Computed values

Crystal  Symmetry  System  Theory  Remark  Result  lab value
InGa3S4Te2  Cm  -  r2SCAN  doubtful  orientationally averaged effective hole mass (harmonic average) 1.944 m_0  -
Ni2B  I4/mcm  -2% biaxial strain in the (001) plane  PBEsol  -  lowest ω_opt(Γ) (< 0 if imaginary) 150.3 cm⁻¹  -
HfRhPt  P63/mmc  -  r2SCAN  -  E_f -0.99 eV per atom  -
Na2TiO3  C2/c  -  r2SCAN  -  unit-cell parameter a 9.891 angstrom; b-axis length 6.443 angstrom; lattice constant c 5.531 angstrom; calculated density 2.964 g/cc; average nearest-neighbor distance 1.989 angstrom; conventional-cell β 115.6 °  a = 13.021, b = 13.922, c = 9.526 Å (beta, monoclinic, powder XRD, on the paper's own axes); Na2TiO3 (phase not stated): density = 3.19 g/cm³
Ti5CrSe6  P-31m  -  PBEsol+DMFT  -  calculated bandgap 0.00 eV  -
AtF3  Cmcm  -  rVV10  -  calculated direct band gap 1.217 eV  -
CaCo2BP  I4mm  -  PET-OMat-S (machine-learned potential)  without LO-TO splitting  highest phonon wavenumber at q = 0 (without LO–TO splitting) 538 cm⁻¹  -
Ba3In2Zn  P4/mmm  -  r²SCAN+D4  -  V/N 36.7 Å3/atom  -